DFT (PBEsol) gives Rh2AgCu3 (P4/mmm) (remark: without LO-TO splitting) a highest zone-center phonon frequency of 257 cm⁻¹.

PET-MAD-S 1.6 (machine-learned potential) gives tetragonal Rb2NaLaF6 (I4/m) (remark: without LO-TO splitting) a highest zone-center phonon frequency of 451 cm⁻¹.

Experimentally, Cs2AgBiBr6 (Fm-3m) at ambient pressure has a highest zone-centre phonon of 177.3 cm⁻¹ (single crystal, multi-wavelength Raman spectroscopy). DFT (PBEsol) gives cubic caesium silver bismuth bromide (at p = 1.5 GPa) (remark: without LO-TO splitting) a highest zone-center phonon frequency of 191 cm⁻¹.

DFT (PBEsol) predicts that orthorhombic InAlNAs (Pmm2) (remark: without LO-TO splitting) has a highest zone-center phonon frequency of 610 cm⁻¹.

DFT-LDA gives AlB2-type hafnium diboride (P6/mmm) (remark: without LO-TO splitting) a highest zone-center phonon frequency of 833 cm⁻¹.

PET-OMat-S (machine-learned potential) gives trigonal MgZn5Se2Te4 (P3m1) (remark: without LO-TO splitting) a highest zone-center phonon frequency of 293 cm⁻¹.

SevenNet-l3i5 (machine-learned potential) gives tetragonal Hf4MoC2N3 (I4mm) (remark: without LO-TO splitting) a highest zone-center phonon frequency of 625 cm⁻¹.

DFT (PBEsol) gives V5CoSi2 (P-4m2) (remark: without LO-TO splitting) a highest zone-center phonon frequency of 404 cm⁻¹.

DFT (PBEsol) predicts that orthorhombic Sc2Ni3 (Cmce) (remark: without LO-TO splitting) has a highest zone-center phonon frequency of 344 cm⁻¹.

DFT (PBEsol) predicts that trigonal ordered Ga0.5Al0.5As (P3m1) (remark: without LO-TO splitting) has a highest zone-center phonon frequency of 375 cm⁻¹.

PET-OMat-S (machine-learned potential) gives orthorhombic Ti3Ni2Cu2Al (Pmm2) (remark: without LO-TO splitting) a highest zone-center phonon frequency of 303 cm⁻¹.

DFT-LDA predicts that cubic TiPdPb (F-43m) (remark: without LO-TO splitting) has a highest zone-center phonon frequency of 212 cm⁻¹.

PET-MAD-S 1.6 (machine-learned potential) gives tetragonal BaZnGa2Ge (I-4m2) (remark: without LO-TO splitting) a highest zone-center phonon frequency of 194 cm⁻¹.

MACE-MPA-0 (machine-learned potential) predicts that rhombohedral ordered MgS0.25Te0.75 (R3m) (remark: without LO-TO splitting) has a highest zone-center phonon frequency of 343 cm⁻¹.

DFT (PBEsol) predicts that Cs2CeCl6 (Fm-3m) (remark: without LO-TO splitting) has a highest zone-center phonon frequency of 285 cm⁻¹.

MACE-MPA-0 (machine-learned potential) gives rhombohedral CrRh (R-3m) (remark: not the ground state; without LO-TO splitting) a highest zone-center phonon frequency of 175 cm⁻¹.

DFT (PBEsol) predicts that cubic Ta6WSi (Pm-3) (remark: without LO-TO splitting) has a highest zone-center phonon frequency of 244 cm⁻¹.

DFT (PBEsol) predicts that orthorhombic CuAg (Pmma) (remark: without LO-TO splitting) has a highest zone-center phonon frequency of 209 cm⁻¹.

DFT (PBEsol) predicts that tetragonal Zr2MnIr2NiAl2 (P-4m2) (remark: without LO-TO splitting) has a highest zone-center phonon frequency of 336 cm⁻¹.

DFT (PBEsol) predicts that tetragonal PtNi2CuTi4 (P4mm) (remark: without LO-TO splitting) has a highest zone-center phonon frequency of 273 cm⁻¹.

DFT (PBEsol) gives trigonal ZnSbAs (P3m1) (remark: without LO-TO splitting) a highest zone-center phonon frequency of 153 cm⁻¹.

DFT (PBEsol) gives rhombohedral ordered Hg0.75Mg0.25S0.25Te0.75 (R3m) (remark: without LO-TO splitting) a highest zone-center phonon frequency of 264 cm⁻¹.

r2SCAN+D3(BJ) predicts that triclinic C14H16N2O6 (P-1) (remark: without LO-TO splitting) has a highest zone-center phonon frequency of 3631 cm⁻¹.

PET-OMat-S (machine-learned potential) predicts that orthorhombic SrGe2Te3 (Immm) (remark: without LO-TO splitting) has a highest zone-center phonon frequency of 173 cm⁻¹.